First-principles data

* CsCuH4SO5 (Cm): MACE-MPA-0 (machine-learned potential) (remark: without LO-TO splitting) highest phonon wavenumber at q = 0 (without LO–TO splitting) 3163 cm-1
* AgAu3Se2 (#166): PET-MAD-S 1.6 (machine-learned potential) (remark: without LO-TO splitting) highest phonon wavenumber at q = 0 (without LO–TO splitting) 148 cm-1
* ordered TaAs0.5P0.5 (#44), uniaxially strained by +4.5% along [010]: MACE-MPA-0 (machine-learned potential) (remark: without LO-TO splitting) highest phonon wavenumber at q = 0 (without LO–TO splitting) 335 cm-1
* 4H-zinc monosulfide: GGA-PBEsol (remark: without LO-TO splitting) highest phonon wavenumber at q = 0 (without LO–TO splitting) 338 cm-1 [experimental value: ZnS (F-43m): highest zone-centre phonon 278 cm⁻¹ (at 16 K, by Raman scattering)]
* NbTeF2 (P4/mmm), +3.6% biaxial strain in the (001) plane: GGA-PBEsol (remark: without LO-TO splitting) highest phonon wavenumber at q = 0 (without LO–TO splitting) 376 cm-1
* ordered In0.5Ga0.5Se0.25Te0.75 (#42), ε_biax = +2.4% in the (001) plane, all other strains zero: GGA-PBE (remark: without LO-TO splitting) highest phonon wavenumber at q = 0 (without LO–TO splitting) 229 cm-1
* ordered AlAs0.5Sb0.5 (#160), +3% strain along [11-20], no Poisson relaxation: SevenNet-0 (machine-learned potential) (remark: without LO-TO splitting) highest phonon wavenumber at q = 0 (without LO–TO splitting) 300 cm-1
* CaMgTe2 (P3m1), +3.6% biaxial strain in the (0001) plane: GGA-PBEsol (remark: without LO-TO splitting) highest phonon wavenumber at q = 0 (without LO–TO splitting) 228 cm-1
* NiAu7 (#225): PET-OMat-S (machine-learned potential) (remark: without LO-TO splitting) highest phonon wavenumber at q = 0 (without LO–TO splitting) 159 cm-1
* A7 elemental antimony, [0001], [1-100] shear strain component = +4.5%: DFT-LDA (remark: without LO-TO splitting) highest phonon wavenumber at q = 0 (without LO–TO splitting) 140 cm-1 [experimental value: unstrained Sb (rhombohedral beta-phase (grey arsenic type), R-3m): highest zone-centre phonon 149.2 cm⁻¹ (Raman spectroscopy)]
* BN (F-43m), -2.4% uniaxial strain along [110]: r²SCAN (remark: without LO-TO splitting) highest phonon wavenumber at q = 0 (without LO–TO splitting) 1104 cm-1 [experimental value: unstrained BN (zinc blende, F-43m): highest zone-centre phonon 1055 cm⁻¹ (UV Raman)]
* Li2SbBiO6 (#146): MACE-MPA-0 (machine-learned potential) (remark: without LO-TO splitting) highest phonon wavenumber at q = 0 (without LO–TO splitting) 579 cm-1
* InGaPAs (R3m): GFN1-xTB (tight binding) (remark: without LO-TO splitting) highest phonon wavenumber at q = 0 (without LO–TO splitting) 320 cm-1
* CeAsP (#129): MACE-MPA-0 (machine-learned potential) (remark: without LO-TO splitting) highest phonon wavenumber at q = 0 (without LO–TO splitting) 226 cm-1
* ordered Cd0.25Zn0.75S (#156): GGA-PBEsol (remark: without LO-TO splitting) highest phonon wavenumber at q = 0 (without LO–TO splitting) 341 cm-1
* indium metal (#194): GGA-PBEsol (remark: without LO-TO splitting) highest phonon wavenumber at q = 0 (without LO–TO splitting) 110 cm-1